* ScTi3N4 (Pm-3m, cubic): LDA density of electronic states g(E) within roughly 0.2 eV on either side of the Fermi level 0.393 states/eV per atom
* Cs2SnGeBr6 (P4/m, tetragonal): PBE0@PBE calculated minimum direct band gap 1.508 eV; vs measured: Cs2SnGeBr6 (alloy, Pm-3m): band gap 1.9 eV (diffuse reflectance)
* LiCuAsCl (Pmmn, orthorhombic), on the lattice of LiAgAsCl: r2SCAN+SOC density of electronic states g(E) within roughly 0.2 eV on either side of the Fermi level 0.249 states/eV per atom
* CdZnTe2 (P-4m2, tetragonal), -2.4% biaxial strain in the (110) plane: r²SCAN electron band mass 0.10 m_0
* LiPt2Sn (P6_3/mmc, hexagonal): MACE-MPA-0 (machine-learned potential) average volume per atom 18.2 Å^3/atom
* NbRuCoAl (P4mm): GGA-PBE density of electronic states g(E) within roughly 0.2 eV on either side of the Fermi level 0.735 states/eV per atom, Fermi-surface average of vF 2.827 10⁵ m/s
* TaCdSe2 (P-6m2, hexagonal): r²SCAN density of electronic states g(E) within roughly 0.2 eV on either side of the Fermi level 0.550 states/eV per atom, Fermi-surface average of vF 4.465 10⁵ m/s
* Cs2PbSnI6 (P4/m): mBJ electron band mass 0.18 m_0
* LiInBr2 (P4/mmm, tetragonal): PET-OMAD-S (machine-learned potential) average volume per atom 25.0 Å^3/atom
* Nd2AlGaO6 (R-3, rhombohedral): PW91 magnetic moment 0.60 μB per atom
* LaZrBr2 (R3m, rhombohedral), -0.5% biaxial strain in the (0001) plane: PBE+D3(BJ) lattice constant a 3.670 angstrom, lattice constant c 29.44 angstrom, D_calc 5.657 g cm⁻³, ⟨dNN⟩ 2.910 angstrom, shortest bond length from Zr to its first coordination sphere 2.781 angstrom, maximum distance from Zr to its first-shell neighbors 2.781 angstrom
* GaAlP2 (P3m1, trigonal): GGA-PBE Debye temperature from elastic constants 467.9 K